{"compound": "β-titanium", "method": "r²SCAN", "density of electronic states g(E) within roughly 0.2 eV on either side of the Fermi level [states/eV per atom]": 2.221, "mean Fermi velocity ⟨vF⟩ [10⁵ m/s]": 3.029, "total energy relative to the hexagonal close-packed (A3) phase [meV/atom]": 137.0}
{"compound": "NaMnO2", "space_group": "P-1", "method": "GGA-PBEsol", "distance from Na to its farthest first-shell neighbor [angstrom]": 2.407}
{"compound": "CsPt2Se3", "space_group": "R-3m, no. 166", "system": "on the lattice of CsPt2S3", "method": "r²SCAN", "remark": "doubtful", "mh* (harmonic average over directions) [m0]": 1.126}
{"compound": "ZrWMo4N6", "space_group": "P3m1, no. 156", "method": "r²SCAN", "a-axis length [angstrom]": 2.885, "length of lattice vector c [angstrom]": 17.25, "density [g/cm³]": 9.918, "average nearest-neighbour interatomic distance [angstrom]": 2.176, "distance from nitrogen to the closest atom in its first coordination shell [angstrom]": 2.154, "distance from N to its farthest first-shell neighbor [angstrom]": 2.299}
{"compound": "La4YLuO9", "space_group": "Cm, no. 8", "method": "GGA-PBEsol", "electron effective mass [m0]": 1.30}
{"compound": "CaZrPd4Bi2", "space_group": "R-3m, no. 166", "system": "+1.5% biaxial strain in the (0001) plane", "method": "PET-MAD-S 1.6 (machine-learned potential)", "atomic volume [Å^3/atom]": 20.9}
{"compound": "Sr2PbSnO6", "space_group": "Fm-3m, no. 225", "method": "DFT-LDA", "atomic volume [Å^3/atom]": 14.1}
{"compound": "SnZn3Fe8O16", "space_group": "P-4m2, no. 115", "method": "PBE+U", "largest local spin magnetic moment μ_spin [μB]": 4.290}
{"compound": "SiGe", "space_group": "P63mc", "method": "GW (G0W0@PBE)", "remark": "doubtful: the step to a band edge, which was taken from another method's bands, may not hold here", "calculated bandgap energy [eV]": 0.76, "expt.": "Si0.5Ge0.5 (alloy, amorphous): optical gap = 1.43 eV (film, hydrogenated a-Si,Ge:H, about 50 at.% Ge, magnetron sputtered, Tauc plot)"}
{"compound": "CdZnSeTe", "space_group": "R3m, no. 160", "system": "-1.6% biaxial strain in the (0001) plane", "method": "HSE06@PBE", "calculated bandgap energy [eV]": 1.37}
{"compound": "TiCo", "space_group": "Pm-3m", "method": "revTPSS", "density of electronic states g(E) within roughly 0.2 eV on either side of the Fermi level [states/eV per atom]": 0.732, "mean Fermi velocity ⟨vF⟩ [10⁵ m/s]": 3.979, "largest local spin magnetic moment μ_spin [μB]": 0.987}
{"compound": "Pb4SnS5", "space_group": "I4/mmm", "method": "HSE", "calculated bandgap energy [eV]": 0.49, "expt.": "Pb0.8Sn0.2S (alloy, Pnma): band gap = 1.22 eV (295 K, diffuse reflectance)"}
{"compound": "SnGeSi2O8", "space_group": "C2, no. 5", "method": "rigid-ion Morse (force field)", "atomic volume [Å^3/atom]": 19.6}
{"compound": "Li2BiNbO6", "space_group": "R-3, no. 148", "system": "at 4 GPa", "method": "PET-OMat-S (machine-learned potential)", "atomic volume [Å^3/atom]": 11.4}
{"compound": "Mg3CdS3Se", "space_group": "Amm2, no. 38", "method": "PET-MAD-S 1.6 (machine-learned potential)", "formation energy from the elements [eV/atom]": -1.42}
{"compound": "α′-CoFe", "system": "at 6 GPa", "method": "GGA-PBEsol", "a-axis length [angstrom]": 2.785, "density [g/cm³]": 8.820, "average nearest-neighbour interatomic distance [angstrom]": 2.412, "distance from cobalt to the closest atom in its first coordination shell [angstrom]": 2.412, "distance from Co to its farthest first-shell neighbor [angstrom]": 2.412, "ΔV/V [%]": -2.603, "expt.": "CoFe (wairauite, Pm-3m) at ambient pressure: a = 2.86 Å, density = 8.2 g/cm³"}
{"compound": "Cs2AuInCl6", "space_group": "Pmn21", "method": "GGA-PBE", "density [g/cm³]": 3.913, "average nearest-neighbour interatomic distance [angstrom]": 2.696, "a-axis length [angstrom]": 4.138, "b [angstrom]": 10.39, "length of lattice vector c [angstrom]": 15.59, "mean radius of the first coordination shell around the chlorine site [angstrom]": 2.570}
{"compound": "Mg2ZnS2Se", "space_group": "Cm", "method": "PET-MAD-S 1.6 (machine-learned potential)", "atomic volume [Å^3/atom]": 22.7}
{"compound": "Os2MgZn4Ga", "space_group": "R-3m, no. 166", "method": "RPBE", "formation energy from the elements [eV/atom]": 0.20}
{"compound": "GeSSe", "space_group": "P3m1, no. 156", "method": "DFT-LDA", "atomic volume [Å^3/atom]": 20.0}
{"compound": "wurtzite cadmium(II) telluride", "space_group": "P63mc, no. 186", "system": "+3% biaxial strain in the (0001) plane, other dimensions held", "method": "HSE06@PBE", "calculated bandgap energy [eV]": 1.07, "expt.": "CdTe (P63mc): band gap = 1.47 eV (film, UV-Vis absorption)"}
{"compound": "Ag5CuSn2", "space_group": "Pm, no. 6", "method": "GGA-PBEsol", "density of electronic states g(E) within roughly 0.4 eV on either side of the Fermi level [states/eV per atom]": 0.263}
{"compound": "NbWO4", "space_group": "Cmmm, no. 65", "system": "-0.8% uniaxial strain along [010]", "method": "GGA-PBEsol", "distance from Nb to its farthest first-shell neighbor [angstrom]": 2.067, "mean transverse strain ε_trans [%]": 0.171}
{"compound": "Hg2PBr", "space_group": "R-3m, no. 166", "method": "PBE+D3(BJ)", "atomic volume [Å^3/atom]": 23.9}
{"compound": "Heusler MnPd2Ge", "space_group": "Fm-3m, no. 225", "system": "-1.5% biaxial strain in the (001) plane", "method": "GGA-PBEsol", "net magnetization [μB/atom]": 1.01, "expt.": "unstrained MnPd2Ge (L21, Fm-3m): saturation moment per atom = 0.8 μB (spontaneous magnetisation at 4.2 or 5 K)"}
{"compound": "titanium orthosilicate", "space_group": "Cmmm, no. 65", "system": "+0.8% biaxial strain in the (010) plane", "method": "PET-OMat-S (machine-learned potential)", "wavenumber of the lowest-lying optical phonon at the Brillouin zone centre (negative if imaginary) [cm^-1]": -40.09}
{"compound": "Ni3In2Bi2", "space_group": "C2/m, no. 12", "system": "+4.5% biaxial strain in the (100) plane", "method": "r²SCAN", "atomic volume [Å^3/atom]": 20.3}
{"compound": "CdZn3", "space_group": "Pmm2", "method": "RPBE", "density of electronic states g(E) within roughly 0.2 eV on either side of the Fermi level [states/eV per atom]": 0.266, "mean Fermi velocity ⟨vF⟩ [10⁵ m/s]": 10.97}
{"compound": "Ga3AlP4", "space_group": "Amm2, no. 38", "system": "at 3 GPa", "method": "GGA-PBEsol", "a-axis length [angstrom]": 3.810, "b [angstrom]": 7.619, "length of lattice vector c [angstrom]": 10.77, "density [g/cm³]": 3.826, "average nearest-neighbour interatomic distance [angstrom]": 2.331, "distance from phosphorus to the closest atom in its first coordination shell [angstrom]": 2.330}
{"compound": "Mg2WGeO6", "space_group": "R3, no. 146", "method": "HSE", "calculated bandgap energy [eV]": 2.72}
{"compound": "Mg2Sb2Te5", "space_group": "P-3m1, no. 164", "system": "on the lattice of Cd2Sb2Te5", "method": "PBE+D3(BJ)", "average nearest-neighbour interatomic distance [angstrom]": 2.970, "average distance from the Mg site to its 6 nearest neighbors [angstrom]": 2.966}
{"compound": "Ga5PAs4", "space_group": "I-4, no. 82", "system": "+1.5% biaxial strain in the (001) plane", "method": "PBE0", "calculated bandgap energy [eV]": 1.67, "expt.": "unstrained GaP0.2As0.8 (alloy, F-43m): band gap = 1.65 eV (300 K, direct, electroreflectance)"}